DFT results

Q: What does MACE-MPA-0+D3(BJ) (machine-learned potential) give for the neutral Te vacancy (3-fold site) in Sb2SeTe2 (R3m) (supercell size: 35 atoms, reference: pure elements)?
A: The E_form is 1.3 eV.

Q: What does PBE give for PtNiSi2 (P4mm)?
A: The E_form is -0.5 eV per atom.

Q: What does HSE06 give for a (0001)-oriented film of Ba3GaN3 (~8 Å thick, indexed on the ordered crystal's axes, outermost Ga replaced by In)?
A: The CBM depth below vacuum is 2.1 eV.

Q: What does PET-MAD-S 1.6 (machine-learned potential) give for AgGaSeS (I212121)?
A: The atomic volume is 23 Å^3/atom.

Task: estimate the PBEsol result for the (0001) surface plane of C40 CrSi2 (4.2 Å slab) (remark: doubtful: it includes the strain energy of another functional's geometry).
Answer: γ_surf 2.4 J m-2

Q: What does PBE give for the (001) surface plane of diamond-cubic Ge (H-terminated 10.0 Å slab)?
A: The CBM depth below vacuum is 3.6 eV.

Q: What does PBE give for LiCuIn4 (I422)?
A: The electronic density of states near the Fermi level (within about 0.2 eV) is 0.417 states/eV per atom.

Task: estimate the PBE result for the (10-10) surface of TaCu (R-3m) (4.8 Å film).
Answer: work function 4.3 eV

Task: estimate the r2SCAN+rVV10 result for the (11-20) surface of NbSiC2 (R3m) (9.6 Å film).
Answer: work function 4.0 eV

Experimentally, bulk AlN (adamantine, P63mc) has a band gap of 6.2 eV (300 K).
Task: estimate the r2SCAN+D3(BJ) result for the (10-10) surface of wurtzite AlN (P63mc) (13.6 Å film).
Answer: computed Eg (direct) 3.340 eV

Task: estimate the PBE result for Cd2Zn5O7 (R3m).
Answer: computed ε(lowest unoccupied) − ε(highest occupied) 0.026 eV

In the lab, HfTiO4 (orthorhombic, Pbcn) shows an optical gap of 3.42 eV (nanostructure, nanocrystalline sputtered film, allowed indirect transition, optical transmission).
Q: What does PBEsol give for the (110) surface plane of HfTiO4 (Pmc21) (7.1 Å slab)?
A: The computed Eg is 3.5 eV.

Measurements on Ir2ZnB2 (I4/mmm) find a volume of 11.08 Å³/atom (diffraction).
Task: estimate the PET-OMat-S (machine-learned potential) result for Ir2ZnB2 (I4/mmm).
Answer: atomic volume 11 Å^3/atom

Task: estimate the PBE result for the (100) surface plane of TaNbN (P4/nmm) (6.2 Å slab) (remark: doubtful: it includes the strain energy of another functional's geometry).
Answer: γ_surf 2.4 J m-2

Q: What does PBE+D4 give for Cd substituting for Al (site 1 of 4) in CuAl7 (C2/m) (1 in 21)?
A: The substitution energy E_sub is 0.8 eV.

Task: estimate the PBE result for the (110) surface plane of zinc blende SiGe (F-43m) (H-terminated 7.8 Å slab).
Answer: computed Eg (direct) 1.301 eV

Q: What does r2SCAN give for Sn2Pb3SSe4 (Cm)?
A: The computed largest energy gap near the Fermi level is 0.273 eV and the computed ε(lowest unoccupied) − ε(highest occupied) is 0.273 eV.

Task: estimate the SevenNet-0 (machine-learned potential) result for Ni3In2Bi2 (C2/m).
Answer: atomic volume 20 Å^3/atom

Q: What does rev-vdW-DF2 give for a 2D slab of TiAsI (P3m1) (2-layer slab)?
A: The computed Eg is 0.2 eV.

Task: estimate the PBE0@PBE result for the (010) surface plane of YF3 (Pnma) (6.9 Å slab).
Answer: VBM depth below vacuum 11.3 eV

Q: What does RPBE give for an In dopant on a Cd site (site 3 of 3) in Cd3ZnS2Se2 (Pm) (1-in-12 replacement)?
A: The computed largest energy gap near the Fermi level is 0.711 eV and the computed ε(lowest unoccupied) − ε(highest occupied) is 0.000 eV.

Q: What does GFN1-xTB (tight binding) give for a neutral F interstitial defect in TiMoS2Se2 (P3m1) (24 atoms per supercell)?
A: The electronic density of states near the Fermi level (within about 0.4 eV) is 0.623 states/eV per atom.

Task: estimate the PBE+D3(BJ) result for a 2D slab of CuSnO2 (P4mm) (3-layer slab) (remark: doubtful).
Answer: electronic density of states near the Fermi level (within about 0.2 eV) 0.382 states/eV per atom

Task: estimate the LDA result for Zr substituting for Ti in tetragonal PbTiO3 (P4mm) (1 in 6) (remark: doubtful: it includes the strain energy of another functional's geometry).
Answer: substitution energy E_sub -0.6 eV